Simulation summary

- pyrochlore ytterbium titanate: PBE bulk modulus 173 GPa; vs experimental value: bulk modulus = 219 GPa (high-pressure X-ray diffraction)
- Ba (barium) in Im3̄m: HSEsol bulk modulus 9 GPa; vs experimental value: bulk modulus = 9.6 GPa (bcc)
- PbAlO₄B in Pnma: revTPSS, Reuss's bound, as under hydrostatic pressure bulk modulus 68 GPa
- rocksalt ytterbium monoselenide in Fm3̄m: optB86b-vdW bulk modulus 58 GPa; vs experimental value: bulk modulus = 61 GPa (298 K)
- bixbyite indium oxide: HSE06+D3 bulk modulus 181 GPa; vs experimental value: bulk modulus = 184 GPa (powder, synchrotron XRD in diamond anvil cell at room temperature)
- Al₂Fe₃Si₃O₁₂ in Ia3̄d: PET-OMat, Reuss's bound at 300 K, on a structure that the potential relaxed and DFT didn't bulk modulus 149 GPa; vs experimental value: bulk modulus = 177 GPa (almandine)
- Li₂GeO₃ (lithium metagermanate) in Cmc2₁: PBE+D3 bulk modulus 75 GPa
- CrPdO₂ delafossite: HSEsol, Reuss's bound, as under hydrostatic pressure bulk modulus 194 GPa